First-principles data

According to r2SCAN meta-GGA, HfPtGe (P-62m) has a volume of 16.9 Å³/atom.
At the MACE-MPA-0 (machine-learned potential) level, InNbCu4 (F-43m) shows a volume of 14.3 Å³/atom.
At the PET-OMat-S (machine-learned potential) level, SrTaP2O8 (C2/m) shows a shear modulus (Hill average) of 39.32 GPa, a Young's modulus (Hill average) of 99.09 GPa, a Poisson's ratio (Hill average) of 0.260, a longitudinal speed of sound in a polycrystal of 5.197 km/s, a transverse speed of sound in a polycrystal of 2.959 km/s and an elastic Debye temperature of 405.0 K.
At the SG4 level, Ca2RhAuN (P4/mmm) (remark: without LO-TO splitting) shows a top optical phonon of 830 cm-1.
At the rVV10 level, ZrTeHBr (R3m) shows an energy of formation of -1.06 eV/atom.
According to HSE06 hybrid DFT, ZnLa2 (C2/c) (keeping the MgLa2 lattice) has a theoretical band gap of 0.00 eV.
According to DFT (PBEsol), InGa2AlAs4 (Pmm2) (+0.8% biaxial strain in the (100) plane) (remark: without LO-TO splitting) has a top optical phonon of 361 cm-1.
At the rev-vdW-DF2 level, TaPtAl (I4mm) shows a density of states within about 0.2 eV of the Fermi level of 0.317 states/eV per atom and a mean Fermi velocity of 4.186 10⁵ m/s.
At the HSE06 hybrid DFT level, LaRh2Zn3 (P6/mmm) shows a density of states within about 0.2 eV of the Fermi level of 0.513 states/eV per atom.
According to TM, ScGaAlN3 (P3m1) (+0.75% biaxial strain in the (0001) plane) has a theoretical band gap of 1.38 eV.
At the r2SCAN+SOC level, HfCu2 (P6/mmm) shows a volume of 14.8 Å³/atom.
According to HSE06 hybrid DFT, Hf2WAl3 (R-3m) (under uniaxial strain of +3% in the [0001] direction) (remark: without LO-TO splitting) has a top optical phonon of 494 cm-1.
At the HSE06 hybrid DFT level, In2Al5As4Sb3 (R3m) shows a theoretical band gap of 0.35 eV.
According to DFT (PBEsol), Sn2HfSiO8 (Cmmm) has an energy of formation of -2.41 eV/atom.
At the DFT (PBEsol) level, CaScCu2Pb2 (P-3m1) shows a theoretical band gap of 0.00 eV.
According to WC, ZrMo2N (P4/nmm) has a theoretical band gap of 0.00 eV.
According to DFT (PBEsol), L12 Au3Cu ((110) plane strained biaxially by +1%) (remark: doubtful: the k-mesh, or the interpolation on it, may be too coarse) has a density of states within about 0.2 eV of the Fermi level of 0.316 states/eV per atom and a mean Fermi velocity of 8.312 10⁵ m/s.
At the SOGGA level, MgCdO2 (R3m) (at 4 GPa) shows a lowest optical phonon at the zone centre (negative if imaginary) of 71.09 cm⁻¹.
According to HSE06 hybrid DFT, LaRh2B2P (I4/mmm) has a lowest optical phonon at the zone centre (negative if imaginary) of -91.51 cm⁻¹.
When TlF (P4/nmm) at ambient pressure is measured, a = 3.783, c = 6.123 Å (diffraction). When TlF (Pbcm) at ambient pressure is measured, the density is 8.23 g/cm³ (277 K). At the r2SCAN+rVV10 level, TlF (P4/nmm) (at 0.5 GPa) shows a lattice constant a of 3.625 Å, a lattice constant c of 6.072 Å, a density of 9.295 g/cm³, a mean distance to the nearest neighbour of 2.419 Å, a shortest distance from F to its first shell of neighbours of 2.419 Å and a longest distance from F to its first shell of neighbours of 2.680 Å.
At the HSEsol level, TaNb2Sb3 (Imm2) shows a theoretical band gap of 0.00 eV.
At the DFT-LDA level, PtSn (Pnma) shows a density of states within about 0.4 eV of the Fermi level of 0.284 states/eV per atom.
According to rev-vdW-DF2, Ag2CdGeTe4 (I-42m) has an energy of formation of -0.10 eV/atom.
At the r2SCAN meta-GGA level, LiAgCl2 (I-42d) shows a mean electron mass of 0.45 m_e.
According to DD-RSH-CAM, K2CdSiSe4 (I-42m) (keeping the K2CdSiTe4 lattice) has a theoretical band gap of 3.46 eV.
At the DFT (PBEsol) level, WMoRhRu (Pmmm) (remark: without LO-TO splitting) shows a top optical phonon of 226 cm-1.
At the HSE06 hybrid DFT level, YScAl4 (F-43m) shows a volume of 19.2 Å³/atom.
At the DFT (PBEsol) level, LaIn2AuO6 (P-1) (remark: doubtful) shows a mean electron mass of 1.50 m_e.
According to DFT (PBEsol), Ga3Al2N3P2 (R3m) has a density of states within about 0.2 eV of the Fermi level of 0.080 states/eV per atom.
According to DFT (PBEsol), ScBi2SbS6 (P1) has a mean electron mass of 0.55 m_e.
At the HISS level, delafossite CuAlO2 (R-3m) (+3% biaxial strain in the (10-10) plane, other dimensions held) shows a theoretical band gap of 3.99 eV.
According to r2SCAN meta-GGA, CaSbO2Cl (P21/m) has an energy of formation of -2.29 eV/atom.